Sr2RuH6(110) surface [No. 225], 8.0-Å-thick slab | hybrid DFT (HSE06) | specific surface energy: 0.76 J/m²
TiCu2Ag6 [No. 71] | PET-OMat-S (machine-learned potential) | formation enthalpy: 0.11 eV atom⁻¹
Ti2TaPt3 [No. 74], substitutional Mn impurity at the Ti site (MnTi) (next to 8 Pt, 2 Ta and 2 Ti), on 1 of 12 sublattice sites | PET-OMat-S (machine-learned potential) | energy of substitution: 0.92 eV
In4GaAs5 [No. 8] | hybrid DFT (HSE06) | calculated widest band gap in the vicinity of the Fermi level: 0.469 eV | calculated gap between the highest occupied and lowest unoccupied levels: 0.469 eV [expt.: In0.8Ga0.2As (alloy, zinc blende, F-43m): band gap 0.56 eV (film, 77 K, photoluminescence)]
Fe2Ir5Ni2 [C2/m] | DFT (r2SCAN) (remark: not the ground state) | unit-cell parameter a: 11.12 Å | cell parameter along the b axis: 3.778 Å | c-axis length: 5.937 Å | density: 16.69 g/cc | average nearest-neighbor distance: 2.607 Å | cell angle beta (conventional cell): 108.3 degrees
KBiTe2 [R-3m], (11-20) surface, 9.0 Å film | TM | E_vac − E_VBM: 4.54 eV
Ba2SH2 [P-3m1] | DFT (r2SCAN) | calculated band gap: 2.44 eV
TiCo, (001) film, thickness: approx. 8 Å | hybrid DFT (HSE06) | calculated band gap: 0.00 eV
cubic magnesium peroxide, substitutional As impurity at the Mg site (AsMg), on 1 of 16 sublattice sites | hybrid DFT (HSE06) | total magnetization of the cell: 1 μ_B
BaAgBiTe3 [No. 11], substitutional Se impurity at the Te site (SeTe) (6-fold site), 8.33% Se-doped | GW (G₀W₀@PBEsol) | calculated widest band gap in the vicinity of the Fermi level: 1.327 eV | calculated gap between the highest occupied and lowest unoccupied levels: 1.327 eV
FrLiPo [No. 129] | DFT (PBEsol) | bulk modulus: 15 GPa
Ag4SiO4 (silver orthosilicate) [No. 86], substitutional Sb impurity at the Si site (SbSi), on 1 of 4 sublattice sites | DFT (PBEsol) | energy of substitution: 5.43 eV
Ba2N2Cl [No. 15] | vdW-DF-C09 (remark: doubtful: it includes the strain energy of another functional's geometry) | formation enthalpy: -1.67 eV atom⁻¹
Zr6NiGa2 [No. 189], neutral vacant Zr site (VZr) (14-fold site), supercell size: 27 atoms, reference: pure elements | r2SCAN+rVV10 | E_f: 3.00 eV
RuIrCo2Zn12 [No. 42] | DFT (PBEsol) | near-Fermi-level density of states (DOS, window half-width ≈ 0.4 eV): 0.439 states/eV per atom
GaAlSeS [No. 156], sheet, number of layers: 1 | DFT (LDA) | calculated Eg^dir: 2.437 eV
GaAl7As8 [No. 38], neutral vacant As site (VAs) (site 3 of 5), supercell size: 64 atoms, reference: pure elements | DFT (PBEsol) | E_f: 3.99 eV
2H-YCuO2 [No. 194], substitutional Br impurity at the O site (BrO), on 1 of 16 sublattice sites | DFT (r2SCAN) | energy of substitution: 4.09 eV
CuPS [Pnma], Se substituting for P, 1 in 8 | r2SCAN+SOC | near-Fermi-level density of states (DOS, window half-width ≈ 0.4 eV): 0.157 states/eV per atom
W4Rh5Zn [No. 123] | HSEsol | near-Fermi-level density of states (DOS, window half-width ≈ 0.2 eV): 0.381 states/eV per atom
VPt4Pd2 [No. 12], neutral antisite vanadium on the Pd sublattice, cell size N_atoms = 28 | DFT (r2SCAN) | average outward breathing displacement of the defect's nearest neighbours: -0.033 Å | maximum displacement of a host atom from its unrelaxed position: 0.155 Å
TlAsTe2(11-20) surface [No. 160], 10.4-Å-thick slab | hybrid DFT (HSE06) | conduction band minimum below the vacuum level: 3.56 eV
Au3In5Sb [Imm2] | PET-OMAD-S (machine-learned potential) | cell volume per atom: 23.7 Å^3/atom
MgBe7C4 [No. 215] | r2SCAN+D3(BJ) | average electron effective mass: 0.29 m_e